DFT results

[GGA-PBEsol] beta-Si3N4 in P63/m: cell volume per atom = 10 Å³ per atom [experiment: volume = 10.39 Å³/atom (150 K, diffraction)]
[GGA-PBEsol] cubic SrTiO3 in Pm-3m, +1.5% uniaxial strain along [111] (remark: doubtful): hole effective mass (harmonic mean over directions) = 1.152 m0
[vdW-DF] ZrMgCSe in P3m1: cell volume per atom = 23 Å³ per atom
[GGA-PBEsol] AlScLa2O6 in R-3: a-axis lattice constant = 5.556 Å, length of lattice vector c = 13.36 Å, mass per unit volume = 6.218 g/cm3, ⟨dNN⟩ = 2.024 Å, distance from lanthanum to the closest atom in its first coordination shell = 2.398 Å, longest La–X distance (X = first-shell neighbor) = 2.398 Å
[MACE-MPA-0 (machine-learned potential)] SnGe4Si in P3m1, -1.5% biaxial strain in the (11-20) plane: cell volume per atom = 24 Å³ per atom
[PBE+D3(BJ)] ZnSnCd2O4 in Pm, +2.4% biaxial strain in the (001) plane: cell volume per atom = 15 Å³ per atom
[DFT-LDA] CuPt-ordered GaInP2 in R3m, +3% biaxial strain in the (0001) plane: conduction-band effective mass = 0.09 m0 [experiment: GaInP2 (partially ordered, R3m): electron mass = 0.08 m_e (film, from linear shift of interface free-electron to acceptor line in GaAs/GaInP2 heterostructure, magneto-photoluminescence)]
[rev-vdW-DF2] SiC in Pmma: electronic density of states near the Fermi level (within about 0.2 eV) = 0.122 states/eV per atom